Calculated properties

Compound, Symmetry, System, Method, Remark, Result, measured
rhombohedral Li3Al2, #166, "Pb on the Al site, 1 in every 14 substituted", SCAN, -, DOS within ~0.4 eV of EF 0.169 states/eV per atom, -
cubic Li2CdPb, #225, -, PBE+D3(BJ), doubtful, DOS within ~0.4 eV of EF 0.264 states/eV per atom, -
trigonal SnGe4C, #156, -, PBEsol, -, DOS within ~0.4 eV of EF 0.201 states/eV per atom, -
α-elemental iron, -, -, PBEsol, -, DOS within ~0.4 eV of EF 0.934 states/eV per atom; spin polarization around the Fermi energy 34.62 %; largest local magnetic moment (spin contribution) 2.090 μB, "ordered moment = 2.2 μB (for Fe, neutron scattering)"
hexagonal ZrTaN2, #187, "Ti on the Zr site, 1 in every 9 substituted", PBEsol, -, DOS within ~0.4 eV of EF 0.366 states/eV per atom, -
rhombohedral TiMn2B6, #166, -, r²SCAN+rVV10, -, DOS within ~0.4 eV of EF 0.278 states/eV per atom; spin polarization around the Fermi energy 44.14 %; largest local magnetic moment (spin contribution) 3.072 μB, -
cubic Mn6MgInC2, #225, -, LDA, -, DOS within ~0.4 eV of EF 1.024 states/eV per atom; spin polarization around the Fermi energy -21.27 %; largest local magnetic moment (spin contribution) 1.357 μB, -
rhombohedral CoAg, #166, -, PBEsol, -, DOS within ~0.4 eV of EF 1.127 states/eV per atom; spin polarization around the Fermi energy -73.23 %; largest local magnetic moment (spin contribution) 1.773 μB, -
trigonal Ag5Pb2O6, #162, -, PBEsol, -, DOS within ~0.4 eV of EF 0.115 states/eV per atom, -
tetragonal Hf3NbO8, #121, -, r2SCAN, doubtful, DOS within ~0.4 eV of EF 0.330 states/eV per atom, -
trigonal IrPtO4, #164, "neutral O vacancy (next to 3 Ir), 24 atoms per supercell", PBE+D3(BJ), -, DOS within ~0.4 eV of EF 0.347 states/eV per atom, -
Ti3Mo3C2N4, P3m1, -, LDA, -, DOS within ~0.4 eV of EF 0.417 states/eV per atom, -
trigonal Sn3Si5C4Ge4, #156, "neutral C vacancy (site 1 of 4), 48 atoms per supercell", r2SCAN, -, DOS within ~0.4 eV of EF 0.213 states/eV per atom, -
WTiMoS6, P3m1, -, r2SCAN, -, DOS within ~0.4 eV of EF 0.183 states/eV per atom, -
orthorhombic TiVO4, #65, "neutral O vacancy (next to 2 Ti and 1 V), 24 atoms per supercell", LDA, "doubtful: the average over energy may be far from the value at the Fermi level itself, and can even change the other way", DOS within ~0.4 eV of EF 0.505 states/eV per atom; spin polarization around the Fermi energy 72.36 %, -
tetragonal vanadium(IV) oxide, #141, -, PBEsol, -, DOS within ~0.4 eV of EF 0.618 states/eV per atom; spin polarization around the Fermi energy 87.12 %; largest local magnetic moment (spin contribution) 0.810 μB, -
NbW2S6, -, "neutral S on the W site (site 1 of 2) in a sheet, 27 atoms per supercell", GFN1-xTB (tight binding), -, DOS within ~0.4 eV of EF 0.499 states/eV per atom, -
trigonal Pt2Al3, #164, -, vdW-DF-cx, -, DOS within ~0.4 eV of EF 0.190 states/eV per atom, -
monoclinic PdPt2Co3O6, #12, -, LDA, -, DOS within ~0.4 eV of EF 0.340 states/eV per atom, -
rhombohedral PdNi, #166, "Cd on the Pd site, doped with 25% cadmium", PBE, -, DOS within ~0.4 eV of EF 1.316 states/eV per atom; spin polarization around the Fermi energy -55.25 %; total magnetic moment per cell 3.377 μB; largest local magnetic moment (spin contribution) 0.835 μB, -
theta-Al2Cu, I4/mcm, "neutral Al vacancy, 24-atom cell", vdW-DF-C09, -, DOS within ~0.4 eV of EF 0.370 states/eV per atom, -
monoclinic Nb2W2CN3, #6, "neutral interstitial H atom, 24 atoms per supercell", r2SCAN, -, DOS within ~0.4 eV of EF 0.272 states/eV per atom, -
LiMnAs, P4/nmm, "neutral C interstitial, 24-atom cell", RPBE, -, DOS within ~0.4 eV of EF 0.269 states/eV per atom; total magnetic moment per cell 0.001 μB; largest local magnetic moment (spin contribution) 3.504 μB, -
D03 FeCo3, -, -, PBEsol, -, DOS within ~0.4 eV of EF 1.273 states/eV per atom; spin polarization around the Fermi energy -72.54 %; largest local magnetic moment (spin contribution) 2.572 μB; enthalpy of mixing ΔH_mix with respect to pure Im-3m iron and Im-3m cobalt -25.96 meV/atom, -